First-principles data

When Si7C3Ge4 in Imm2 (at 2.5 GPa) is calculated with PET-OMAD-S (machine-learned potential), the mean atomic volume is 15.5 Å^3/atom.

We ran DFT (LDA) on rhombohedral AlN4Sc3 in R-3m, no. 166 and found that its mean atomic volume is 10.2 Å^3/atom.

We ran revPBE on BaAl2TiO6 in R32 (at 4 GPa) and found that its mean atomic volume is 11.0 Å^3/atom.

When CsCl-type YZn is calculated with DFT (LDA), the mean atomic volume is 21.0 Å^3/atom. Measurements on it find a volume of 22.56 Å³/atom (diffraction).

We ran EAM (force field) on orthorhombic CoCuNiPt in Pmmm, no. 47 (-0.75% biaxial strain parallel to (100)) and found that its mean atomic volume is 11.7 Å^3/atom.

We ran EAM (force field) on tetragonal CuNiTi in I4mm, no. 107 (+1% uniaxial strain parallel to [110]) (remark: doubtful: it relaxed to a cell whose proportions differ from the given one's by over 8%) and found that its mean atomic volume is 13.6 Å^3/atom.

We ran vdW-DF2 on bulk Janus 3R-MoSSe (+3% uniaxial strain parallel to [11-20]) and found that its mean atomic volume is 22.2 Å^3/atom.

We ran PET-OMat-S (machine-learned potential) on monoclinic Ge4Ni2PdRu in Pm, no. 6 (-1.5% biaxial strain parallel to (001)) and found that its mean atomic volume is 14.6 Å^3/atom.

We ran PET-OMat-S (machine-learned potential) on tetragonal HfV3 in P4/mmm, no. 123 and found that its mean atomic volume is 15.7 Å^3/atom.

When tetragonal AsBi2O8V in I-4, no. 82 is calculated with DFT (PBEsol), the mean atomic volume is 12.6 Å^3/atom.

We ran PET-OMAD-S (machine-learned potential) on Zr3Ti5Si8 in Pmm2 and found that its mean atomic volume is 15.6 Å^3/atom.

We ran DFT (r2SCAN) on tetragonal O5V2 in I4/mmm, no. 139 and found that its mean atomic volume is 15.2 Å^3/atom. In experiments on O5V2 (Pmmn), the volume is 12.91 Å³/atom (diffraction).